First-principles data

* antifluorite Cu2Te: r²SCAN calculated band gap E_g 0.2 eV [measured: Cu2Te (phase not stated): band gap 1.04 eV (300 K, indirect)]
* Mo1 Nb1 S4 [Pmma, no. 51], P = 2 GPa: PBE+rVV10L calculated band gap E_g 0.0 eV
* AlB5N6 [Amm2], at 4.5 GPa: r²SCAN+D3(BJ) calculated band gap E_g 2.3 eV
* Bi1 S3 Sb1, free-standing 2D crystal: revPBE calculated band gap E_g 0.9 eV
* Al3 B1 Ga5 N12 Sc3 [P31m, no. 157]: PBE0 calculated band gap E_g 4.2 eV
* Bi2 I1 S4 Sc1 [P4/mmm, no. 123]: PBEsol calculated band gap E_g 0.0 eV
* Mo1 Se4 Ta1 [P-6m2, no. 187]: LDA+SOC calculated band gap E_g 0.0 eV
* As2 Br2 Ga1 Ta1 [Pm, no. 6], P = 1 GPa: LDA calculated band gap E_g 0.3 eV
* Mg3 S1 Se1 Te1 [P3m1, no. 156], P = 0.5 GPa: MS2 calculated band gap E_g 2.0 eV
* zinc-blende GeC [F-43m]: GW (G0W0 from PBE) calculated band gap E_g 2.3 eV
* RbKHg2F6 [P4/mmm]: LDA calculated band gap E_g 0.2 eV
* Al3 As1 Bi3 In1 [Cm, no. 8]: SCAN calculated band gap E_g 0.0 eV
* Pd1 Se4 Zr1 [P2/m, no. 10], ε_[001] = -2.4%, uniaxial: rev-vdW-DF2 calculated band gap E_g 0.0 eV
* Al2 Ga1 Sb3 [Cc, no. 9]: PBE calculated band gap E_g 0.7 eV
* Bi1 Hf1 K1 O6 Sr1 [F-43m, no. 216]: HSE06@PBE calculated band gap E_g 3.4 eV
* Al1 Mn1 Pb1 [P4/nmm, no. 129]: SCAN calculated band gap E_g 0.0 eV
* Ga1 In1 O4 Zn1 [R3m, no. 160]: PBE calculated band gap E_g 1.3 eV [measured: Ga1 In1 O4 Zn1 (phase not stated): band gap 3.4 eV]
* Ge3 O8 Sn1 [Immm, no. 71], ε_[010] = +1.6%, uniaxial: HSE06@PBE calculated band gap E_g 2.9 eV
* O3 Sc2 [C2/m, no. 12], ε_[001] = -2.4%, uniaxial: r²SCAN calculated band gap E_g 4.3 eV [measured: unstrained O3 Sc2 (Ia-3): optical gap 5.65 eV (polycrystal, Tauc analysis of the UV absorption edge)]
* Hf5 N6 Ti1 [P4/mmm, no. 123], ε_[100] = +2%, uniaxial: AM05 calculated band gap E_g 0.0 eV
* Cd1 Hg1 S4 Zn2 [P3m1, no. 156], -1% (10-10) biaxial strain: HSE06@PBE calculated band gap E_g 1.8 eV
* Hf2 O6 Sn1 [C2, no. 5]: HSE06+D3(BJ)-ATM calculated band gap E_g 5.3 eV
* Ta2PdS6, sheet, +0.8% biaxial strain in its plane: PBE calculated band gap E_g 0.0 eV
* N3 P2 Sc5 [R-3m, no. 166]: LAK calculated band gap E_g 0.0 eV